1. NaAgF2 (#11): DFT (r2SCAN) static dielectric constant 9
2. TiRuFeGe (#216), ε_[001] = -1.5%, uniaxial: hybrid DFT (HSE06) (remark: without LO-TO splitting) highest zone-center phonon frequency 300 cm-1
3. HfTa2Mo3C6 (#123): hybrid DFT (HSE06) calculated band gap 0.0 eV
4. A15 Mo3Pt (Pm-3n): DFT (r2SCAN) calculated band gap 0.0 eV; vs lab value: band gap 0 eV (A15, a metal, no gap)
5. AgBa2ReO6 (#225): DFT (PBEsol) volume 15 Å³/atom
6. SrCa2LaRu (#123): PET-OMat-S (machine-learned potential) elastic constant C44 17.08 GPa, Poisson's ratio (Hill average) 0.254, longitudinal speed of sound in a polycrystal 3.672 km/s, transverse speed of sound in a polycrystal 2.109 km/s, elastic Debye temperature 210.5 K
7. cubic perovskite strontium metasilicate: MGGAC calculated smallest direct gap 5.036 eV
8. In4GaSb5 (#82): mTASK mean electron effective mass 0.02 m_e
9. CuPd2In3 (#164): SevenNet-0 (machine-learned potential) volume 18 Å³/atom
10. In5Al2P4As3 (R3m), +1.6% biaxial strain in the (0001) plane: PET-OMAD-S+D3(BJ) (machine-learned potential) volume 25 Å³/atom
11. LaCu2Ga3 (#191): PET-OMat-S (machine-learned potential) formation energy -0.4 eV/atom
12. H2Ba2SOI2 (#8): rVV10 (remark: doubtful) hole mass (harmonic mean over directions) 2.975 m_e
13. NiAuAl2 (#156): EAM (force field) (remark: doubtful: it relaxed to a cell whose proportions differ from the given one's by over 8%; without LO-TO splitting) highest zone-center phonon frequency 263 cm-1
14. Ti2TaZrN4 (#139): mBEEF volume 10 Å³/atom
15. CsKNaAu3Bi2 (#160): AM05 mean electron effective mass 0.10 m_e
16. ScAl3N4 (#38), +2% (010) biaxial strain: hybrid DFT (HSE06) calculated band gap 4.1 eV
17. AuAgCu (#107): PET-OMAD-S (machine-learned potential) elastic constant C44 53.80 GPa, Poisson's ratio (Hill average) 0.375, longitudinal speed of sound in a polycrystal 3.739 km/s, transverse speed of sound in a polycrystal 1.674 km/s, elastic Debye temperature 228.0 K
18. TiNi2Al3 (#164): DFT (r2SCAN) volume 13 Å³/atom
19. Cs2PbBrI3 (#71): DFT (r2SCAN) mean electron effective mass 0.22 m_e
20. LaPdAl (P-6m2): DFT (PBEsol) formation energy -0.7 eV/atom
21. Sc4SnO8 (#12): DFT (r2SCAN) mean electron effective mass 0.76 m_e
22. Nb2Ge3 (I4/mmm): DFT (PBEsol) phonon-limited resistivity at 300 K 48 μΩ cm
23. BiInSb2S6 (#8): v2-sregTM calculated smallest direct gap 1.177 eV
24. SrSiN2 (#122): WC volume 13 Å³/atom; vs lab value: SrSiN2 (P21/c): volume 13.81 Å³/atom (diffraction)
25. La4Al4SeS (C2/m): TASK density of states within about 0.4 eV of the Fermi level 0.339 states/eV per atom
26. Mg2LaAgF8 (#139): PET-MAD-S 1.6 (machine-learned potential) formation energy -3.4 eV/atom
27. BN (F-43m), +1.2% uniaxial strain along [001]: DFT (r2SCAN) volume 6 Å³/atom; vs lab value: unstrained BN (F-43m): volume 5.91 Å³/atom (diffraction)
28. CsRb2I3 (#164): DFT (PBEsol) mean electron effective mass 0.33 m_e
29. CaAg4P2 (Cmmm), -0.8% biaxial strain in the (001) plane: hybrid DFT (HSE06) (remark: without LO-TO splitting) highest zone-center phonon frequency 425 cm-1
30. CaIn2PbCl6 (#146): PET-MAD-S 1.6 (machine-learned potential) bulk modulus 19 GPa
31. MgAgAl4 (C2/m), +2.4% biaxial strain in the (001) plane: EAM (force field) energy relative to the unstrained cell 4.324 meV/atom, mean in-plane stress, positive in tension 1.470 GPa
32. Sr2PtH4 (#139): BLYP+D3(BJ)-ATM (remark: without LO-TO splitting) highest zone-center phonon frequency 2023 cm-1